Calculated properties

r2SCAN0 gives HgIn2Se4 (I-4) a cell volume per atom of 29.1 A^3/atom. As measured, it has a volume of 28.00 Å³/atom (diffraction).

optB86b-vdW gives rhombohedral BiFeO3 (R3c, rhombohedral) a lattice parameter a of 5.581 Å and a c lattice constant of 13.728 Å. When BiFeO3 (R3c) is measured, a = 5.571, c = 13.872 Å (R3c, ceramic, 298 K, XRD Rietveld refinement).

GGA-PBEsol gives β1-Ni3Si an E_form of -0.53 eV per atom. Measurements on it find a formation enthalpy of -35.5 kcal/mol, or -0.385 eV/atom (β', cubic).

GGA-PBEsol predicts that WTe2 (Pmn21) (remark: without LO-TO splitting) has an ω_max(Γ) of 237 cm⁻¹.